Simulation summary

Compound; Space group; System; Functional; Remark; Result; experiment
MgNiSc4O8; No. 216; -; PET-OMat-S (machine-learned potential); -; lowest zone-centre optic mode frequency (negative when imaginary) 116.7 cm^-1; -
Ga2BAsSb2; No. 119; -; PBEsol; doubtful: the k-mesh, or the interpolation on it, may be too coarse; DOS within ~0.2 eV of E_F 0.342 states/eV per atom; -
InCu3O2; Pmma; -; r2SCAN; doubtful; cell length a 7.081 Å; -
Sn5Cu3O8; No. 99; -; rev-vdW-DF2; -; "ρ_calc 5.731 g/cm³; average distance from each atom to its closest neighbor 2.118 Å; cell length a 3.834 Å; unit-cell parameter c 17.98 Å; mean distance d_avg of the 4 nearest atoms from the Cu site 1.963 Å"; -
W3Ta5; No. 10; +4.5% shear, axes [001] and [010]; r2SCAN; -; "DOS within ~0.2 eV of E_F 0.737 states/eV per atom; total energy per atom referenced to zero strain 9.177 meV atom⁻¹; shear stress τ 3.646 GPa"; -
MgCd2ZnTe4; Cm; +0.5% uniaxial strain along [001]; PBE; -; electron effective mass m* 0.09 m₀; -
SiGe5N8; No. 6; -3% (010) biaxial strain, out-of-plane dimension fixed; PET-OMAD-S+D3(BJ) (machine-learned potential); -; "total energy per atom referenced to zero strain 31.54 meV atom⁻¹; average in-plane stress (tensile positive) -14.25 GPa"; -
Ta2NbP3; No. 26; -; MACE-MPA-0 (machine-learned potential); -; formation energy per atom -0.55 eV per atom; -
HfWN2; No. 187; -; PBEsol; -; "cell length a 2.920 Å; unit-cell parameter c 5.835 Å; ρ_calc 15.05 g/cm³; average distance from each atom to its closest neighbor 2.191 Å"; -
KScNb2O6; No. 123; pressurized to 10 GPa; PBE; -; DOS within ~0.2 eV of E_F 0.476 states/eV per atom; -
KMo3S3; No. 176; -; r2SCAN; -; theoretical band-gap energy 0.00 eV; -
silicon; -; nanosheet; PBE+D3(BJ); -; electron work function 4.59 eV; -
Hg2STe; P3m1; -; r2SCAN; doubtful; formation energy per atom -0.15 eV per atom; -
tungsten dinitride; No. 227; +4.5% [001] uniaxial strain; GW (G0W0 from PBE); -; theoretical band-gap energy 0.74 eV; -
rutile titania; No. 136; ε_biax = +1.5% in the (100) plane; LDA; -; theoretical minimum direct energy gap 1.812 eV; unstrained TiO2 (rutile, P42/mnm): smallest direct gap = 3.2 eV
ZrNb2MoN4; No. 10; -; WC; -; DOS within ~0.2 eV of E_F 0.290 states/eV per atom; -
WMo3Te8; No. 44; ε_biax = -1.2% in the (001) plane; optB88-vdW; doubtful; electron effective mass m* 0.48 m₀; -
L12 Ni3Fe; Pm-3m; -; PBE; -; average volume per atom 11.1 Å^3/atom; volume = 11.14 Å³/atom (diffraction)
YScIn2N4; No. 25; -; mBJ; -; electron effective mass m* 0.28 m₀; -
In2AlPAs2; No. 119; -; PET-OMat-S+D3(BJ) (machine-learned potential); -; formation energy per atom -0.25 eV per atom; -
InGaSSe; No. 187; -; PBE+D3(BJ); -; lowest zone-centre optic mode frequency (negative when imaginary) 20.11 cm^-1; -
Nd2NiZn4Ga4; No. 123; -; PBE; -; "cell length a 4.327 Å; unit-cell parameter c 11.34 Å"; -
4H-Ag; P63/mmc; -; WC; -; bulk elastic modulus 115 GPa; Ag (Fm-3m): bulk modulus = 103 GPa (isotropic)
WMo3S4Se4; P3m1; -; PBE+D3(BJ); -; theoretical minimum direct energy gap 1.029 eV; -
alpha′-NaV2O5; -; starting from the Pmmn structure; r2SCAN+rVV10; doubtful: it includes the strain energy of another functional's geometry; total energy with respect to the Cmcm structure -54.29 meV atom⁻¹; -
BST50; No. 123; -; HSE06; -; theoretical band-gap energy 3.24 eV; Ba0.5Sr0.5TiO3 (alloy, Pm-3m): optical gap = 3.05 eV (film, spin-coated at 5500 rpm on Si, annealed at 850 C, Tauc plot from reflectance)
CdCl2-type nickel(II) chloride; -; ε_biax = -1% in the (0001) plane; r2SCAN; -; max. atomic spin moment m_s 1.595 μB; unstrained NiCl2 (CdCl2 type, R-3m): ordered moment = 2.11 μB (for Ni)
KTlCl2; No. 164; -; PET-MAD-S 1.6 (machine-learned potential); without LO-TO splitting; top zone-centre optical mode 151 cm^-1; -
NiAs-type chromium monotelluride; -; NM calculation; PBE; -; average volume per atom 18.7 Å^3/atom; CrTe (P63/mmc): volume = 21.31 Å³/atom (diffraction)
Zn2Al3InSe8; No. 5; -; mBJ; -; electron effective mass m* 0.27 m₀; -
GaSc3O6; No. 146; ε_biax = +0.5% in the (0001) plane; optB88-vdW; -; average volume per atom 11.4 Å^3/atom; -
K2FeCoSe4; No. 5; ε_biax = -2.4% in the (001) plane; MACE-MPA-0 (machine-learned potential); -; average volume per atom 26.0 Å^3/atom; -